crystal & symmetry & case & method & remark & result & measured \\
\hline
CsCl-type ruthenium monosilicide & - & - & LDA & - & shear modulus (VRH average) 122.1 GPa; Young's modulus (Voigt–Reuss–Hill average) 321.1 GPa; total-energy difference E − E_P213 -8.11 meV per atom & - \\
Hg$_{5}$Se$_{2}$Te$_{3}$ & Cm & - & Stillinger-Weber (force field) & - & shear modulus (VRH average) 15.70 GPa; Young's modulus (Voigt–Reuss–Hill average) 42.25 GPa & - \\
Ga2O3 & R-3c & on the lattice of Al2O3 & PET-MAD-S 1.6 (machine-learned potential) & - & shear modulus (VRH average) 136.9 GPa; Young's modulus (Voigt–Reuss–Hill average) 368.3 GPa; elastic modulus C$_{11}$ 619.6 GPa; elastic modulus C$_{12}$ 343.4 GPa; elastic modulus C$_{13}$ 281.8 GPa; elastic modulus C$_{33}$ 537.2 GPa & Ga2O3 (R-3c): Young's modulus = 283.4 GPa (film, (0001) face, nanoindentation); unstrained Ga2O3 (C2/m): shear modulus = 79.9 GPa (single crystal, resonant ultrasound spectroscopy) \\
rock-salt gallium arsenide & Fm$\bar{3}$m & at the lattice parameters of AlAs & GFN1-xTB (tight binding) & - & shear modulus (VRH average) 36.67 GPa; Young's modulus (Voigt–Reuss–Hill average) 101.3 GPa; elastic modulus C$_{11}$ 269.4 GPa; elastic modulus C$_{12}$ 79.24 GPa; elastic modulus C$_{44}$ 16.88 GPa; ν$_{H}$ 0.382 & unstrained GaAs (F-43m): Young's modulus = 117 GPa, Poisson's ratio = 0.244 (isotropic average of measured elastic constants); unstrained GaAs (phase not stated): shear modulus = 46.6 GPa (isotropic average) \\
PtAgCu2 & Pmm2 & - & PET-OMat-S (machine-learned potential) & - & shear modulus (VRH average) 44.17 GPa; Young's modulus (Voigt–Reuss–Hill average) 119.9 GPa; ν$_{H}$ 0.357; longitudinal wave speed c$_{L}$ in a polycrystal 4.022 km s⁻¹; isotropic aggregate V$_{S}$ 1.894 km s⁻¹; Debye temperature from elastic constants 260.3 K & - \\
ScYAl$_{2}$O$_{6}$ & P$\bar{3}$m1 & - & MACE-MPA-0+D3(BJ) (machine-learned potential) & - & shear modulus (VRH average) 88.48 GPa; Young's modulus (Voigt–Reuss–Hill average) 228.3 GPa; elastic modulus C$_{11}$ 264.2 GPa; elastic modulus C$_{12}$ 130.7 GPa; elastic modulus C$_{13}$ 142.9 GPa; elastic modulus C$_{33}$ 272.7 GPa & - \\
YTi$_{2}$TaO$_{8}$ & I$\bar{4}$m2 & - & MACE-MPA-0 (machine-learned potential) & - & shear modulus (VRH average) 36.52 GPa; Young's modulus (Voigt–Reuss–Hill average) 102.9 GPa; elastic modulus C$_{11}$ 311.6 GPa; elastic modulus C$_{12}$ 96.90 GPa; elastic modulus C$_{13}$ 126.4 GPa; elastic modulus C$_{33}$ 378.6 GPa & - \\
SnGe$_{4}$Si & C2 & - & PET-OMAD-S (machine-learned potential) & - & shear modulus (VRH average) 32.35 GPa; Young's modulus (Voigt–Reuss–Hill average) 80.75 GPa; ν$_{H}$ 0.248; calculated Vickers hardness (empirical relation) 4.885 GPa; longitudinal wave speed c$_{L}$ in a polycrystal 4.128 km s⁻¹; isotropic aggregate V$_{S}$ 2.390 km s⁻¹ & - \\
WMoTe$_{4}$ & P$\bar{6}$m2 & - & LDA & - & shear modulus (VRH average) 38.99 GPa; Young's modulus (Voigt–Reuss–Hill average) 91.36 GPa; elastic modulus C$_{11}$ 147.3 GPa; elastic modulus C$_{12}$ 30.59 GPa; elastic modulus C$_{13}$ 14.52 GPa & - \\
IrCoNiSi6 & I4mm & - & SevenNet-l3i5 (machine-learned potential) & - & shear modulus (VRH average) 33.56 GPa; Young's modulus (Voigt–Reuss–Hill average) 94.35 GPa; elastic modulus C$_{11}$ 209.2 GPa; elastic modulus C$_{12}$ 120.9 GPa; elastic modulus C$_{13}$ 162.6 GPa; elastic modulus C$_{33}$ 214.1 GPa & - \\
Cd5S4Te & R-3m & - & PET-MAD-S 1.6 (machine-learned potential) & - & shear modulus (VRH average) 30.18 GPa; Young's modulus (Voigt–Reuss–Hill average) 79.69 GPa; elastic modulus C$_{11}$ 110.5 GPa; elastic modulus C$_{12}$ 56.57 GPa; elastic modulus C$_{13}$ 53.31 GPa; elastic modulus C$_{33}$ 118.2 GPa & - \\
Pb$_{2}$GeSTe$_{2}$ & P3m1 & - & PET-MAD-S 1.6 (machine-learned potential) & - & shear modulus (VRH average) 16.22 GPa; Young's modulus (Voigt–Reuss–Hill average) 41.23 GPa; elastic modulus C$_{11}$ 65.20 GPa; elastic modulus C$_{12}$ 20.56 GPa; elastic modulus C$_{13}$ 20.88 GPa; elastic modulus C$_{33}$ 31.85 GPa & - \\
fcc iron & - & - & AM05 & not the ground state; doubtful & shear modulus (VRH average) 195.4 GPa; Young's modulus (Voigt–Reuss–Hill average) 487.5 GPa; elastic modulus C$_{11}$ 475.2 GPa; elastic modulus C$_{12}$ 245.0 GPa; elastic modulus C$_{44}$ 278.5 GPa; ν$_{H}$ 0.247 & Young's modulus = 120 GPa (austenite (fcc), 1185 K, dynamic technique), C11 = 154 GPa (fcc, 1428 K), C12 = 122 GPa (fcc, 1428 K), C44 = 77 GPa (fcc, 1428 K); Fe (Im-3m): shear modulus = 82 GPa (polycrystal, electrolytic); Fe (α, Im-3m): Poisson's ratio = 0.28 (293 K) \\
InAlAsBi & P3m1 & - & MACE-MPA-0 (machine-learned potential) & - & shear modulus (VRH average) 10.84 GPa; Young's modulus (Voigt–Reuss–Hill average) 29.79 GPa; elastic modulus C$_{11}$ 46.82 GPa; elastic modulus C$_{12}$ 31.33 GPa; elastic modulus C$_{13}$ 33.37 GPa; elastic modulus C$_{33}$ 76.64 GPa & - \\
AlGa$_{2}$N$_{3}$ & P3m1 & - & PBEsol & - & shear modulus (VRH average) 110.2 GPa; Young's modulus (Voigt–Reuss–Hill average) 277.8 GPa; elastic modulus C$_{11}$ 375.6 GPa; elastic modulus C$_{12}$ 118.4 GPa; elastic modulus C$_{13}$ 85.16 GPa & - \\
W$_{3}$Mo$_{5}$ & Cmm2 & - & PET-OMat-S (machine-learned potential) & - & shear modulus (VRH average) 122.9 GPa; Young's modulus (Voigt–Reuss–Hill average) 319.1 GPa; ν$_{H}$ 0.299; longitudinal wave speed c$_{L}$ in a polycrystal 5.646 km s⁻¹; isotropic aggregate V$_{S}$ 3.025 km s⁻¹; Debye temperature from elastic constants 399.6 K & - \\